Simulation summary

| Compound | Space group | System | Functional | Remark | Result | experiment |
|---|---|---|---|---|---|---|
| SiC | P3m1 | Se substituting for C (site 5 of 5), 1 in 20 | r2SCAN | - | unit-cell parameter a 3.112 Å; lattice constant c 12.75 Å; average bond length at the dopant site (4 nearest neighbors) 2.314 Å; ΔV_atom/V_atom 3.623 % | - |
| LiLa2AuO2Te2 | P-4m2 | N_O (site 2 of 2), 1 out of 8 | r2SCAN | - | unit-cell parameter a 4.239 Å; lattice constant c 9.813 Å; average bond length at the dopant site (4 nearest neighbors) 2.360 Å; ΔV_atom/V_atom 1.210 % | - |
| YIn7 | Fm-3m | Cd_In (next to 10 In and 2 Y), 1 out of 28 | r2SCAN | - | unit-cell parameter a 9.352 Å; average bond length at the dopant site (12 nearest neighbors) 3.288 Å; ΔV_atom/V_atom -0.479 % | - |
| Na2CoSnO4 | P2/m | F_O (3-fold site), 1 out of 16 | r2SCAN | - | unit-cell parameter a 5.505 Å; unit-cell edge length b 3.118 Å; lattice constant c 5.669 Å; average bond length at the dopant site (3 nearest neighbors) 2.271 Å; ΔV_atom/V_atom 1.058 % | - |
| Ca6NiSb2 | P-62m | Pb substituting for Sb, 1 in 12 | r2SCAN | - | unit-cell parameter a 8.305 Å; lattice constant c 4.476 Å; average bond length at the dopant site (9 nearest neighbors) 3.316 Å; ΔV_atom/V_atom 0.285 % | - |
| Zr3GeO8 | I-42m | Pt substituting for Ge, 1 in 4 | HSE06 | - | unit-cell parameter a 5.028 Å; lattice constant c 10.45 Å; average bond length at the dopant site (4 nearest neighbors) 1.963 Å; ΔV_atom/V_atom 0.970 % | - |
| BiIO4 | Pca21 | - | r2SCAN+D3(BJ) | - | unit-cell parameter a 5.632 Å; unit-cell edge length b 11.05 Å; lattice constant c 5.712 Å | a = 5.658, b = 11.039, c = 5.748 Å (296 K, diffraction, on the paper's own axes) |
| TiMo3 | - | slab model of the (010) surface, ≈9-Å-thick layer, film plane {110} in the underlying cubic frame | PBEsol | - | unit-cell parameter a 3.133 Å; unit-cell edge length b 8.869 Å; average nearest-neighbor distance ⟨dNN⟩ 2.630 Å; z_max − z_min of the atomic positions 6.553 Å | - |
| CuNO3 | R-3c | Cd substituting for Cu, 1 in 8 | r2SCAN | - | unit-cell parameter a 4.703 Å; lattice constant c 15.95 Å; average bond length at the dopant site (6 nearest neighbors) 2.294 Å; ΔV_atom/V_atom 3.039 % | - |
| Pd3Ni3Ag2Sn4 | P2/m | - | r2SCAN | - | unit-cell parameter a 5.576 Å; unit-cell edge length b 4.480 Å; lattice constant c 7.765 Å | - |
| MoMnNi14 | P4/mmm | - | r2SCAN | - | unit-cell parameter a 4.991 Å; lattice constant c 7.053 Å | - |
| HfMnIr2Co2Al2 | P-4m2 | Ga_Al (8-fold site), 1 out of 8 | PBEsol | - | unit-cell parameter a 4.205 Å; lattice constant c 6.093 Å; average bond length at the dopant site (8 nearest neighbors) 2.556 Å; ΔV_atom/V_atom 0.101 % | - |
| BaGd2CoO5 | Immm | - | PBEsol | - | unit-cell parameter a 3.683 Å; unit-cell edge length b 5.776 Å; lattice constant c 11.50 Å | a = 3.77, b = 5.86, c = 11.62 Å (diffraction, on the paper's own axes) |
| Mn2Co5Ni | Cmmm | Fe_Mn, 1 out of 8 | PBEsol | - | unit-cell parameter a 6.850 Å; unit-cell edge length b 6.919 Å; lattice constant c 3.450 Å; average bond length at the dopant site (12 nearest neighbors) 2.440 Å; ΔV_atom/V_atom -0.145 % | - |
| HfO2 | Pbcn | - | HSE06 | - | unit-cell parameter a 4.905 Å; unit-cell edge length b 5.742 Å; lattice constant c 5.231 Å; ρ_calc 9.488 g/cm3; average nearest-neighbor distance ⟨dNN⟩ 2.041 Å; shortest interatomic contact 2.041 Å | HfO2 (phase not stated): density 10.2 g/cm³ |
| Hf2Si | I4/mcm | W_Si, 1 out of 8 | r2SCAN | - | unit-cell parameter a 6.537 Å; lattice constant c 5.255 Å; average bond length at the dopant site (10 nearest neighbors) 2.780 Å; ΔV_atom/V_atom 1.382 % | - |
| Tl2O | R-3m | - | rev-vdW-DF2 | - | unit-cell parameter a 3.566 Å; lattice constant c 38.12 Å; ρ_calc 10.08 g/cm3; average nearest-neighbor distance ⟨dNN⟩ 2.553 Å; mean interlayer d-spacing 6.353 Å | a = 3.516, c = 37.67 Å (trigonal), density 10.36 g/cm³ (rhombohedral) |
| Sc4RhCo2Zn | R-3m | Ni_Rh, 1 out of 4 | r2SCAN | - | unit-cell parameter a 4.534 Å; lattice constant c 22.33 Å; average bond length at the dopant site (8 nearest neighbors) 2.748 Å; ΔV_atom/V_atom -0.427 % | - |
| BaUSi2O8 | Cmcm | In_Si, 1 out of 4 | PBEsol | - | unit-cell parameter a 5.643 Å; unit-cell edge length b 17.61 Å; lattice constant c 7.705 Å; average bond length at the dopant site (4 nearest neighbors) 2.026 Å; ΔV_atom/V_atom 6.324 % | - |
| Hf2Cr3Mn | R-3m | Ta_Hf, 1 out of 8 | r2SCAN | - | unit-cell parameter a 4.946 Å; lattice constant c 12.12 Å; average bond length at the dopant site (16 nearest neighbors) 2.920 Å; ΔV_atom/V_atom -0.881 % | - |
| FeCo6P4 | P-6m2 | - | r2SCAN | not the ground state | unit-cell parameter a 6.490 Å; lattice constant c 3.282 Å | - |
| LuSBr | Pmmn | - | r2SCAN+D3(BJ) | - | unit-cell parameter a 3.931 Å; unit-cell edge length b 5.257 Å; lattice constant c 8.038 Å | - |
| Ni3B | Cmcm | - | r2SCAN | - | unit-cell parameter a 2.722 Å; unit-cell edge length b 8.090 Å; lattice constant c 6.643 Å; ρ_calc 8.487 g/cm3; average nearest-neighbor distance ⟨dNN⟩ 2.012 Å; shortest interatomic contact 2.007 Å | Ni3B (Pnma): density 8.17 g/cm³ (298 K) |
| AgCu3 | P4/mmm | - | r2SCAN | - | unit-cell parameter a 2.711 Å; lattice constant c 7.044 Å | - |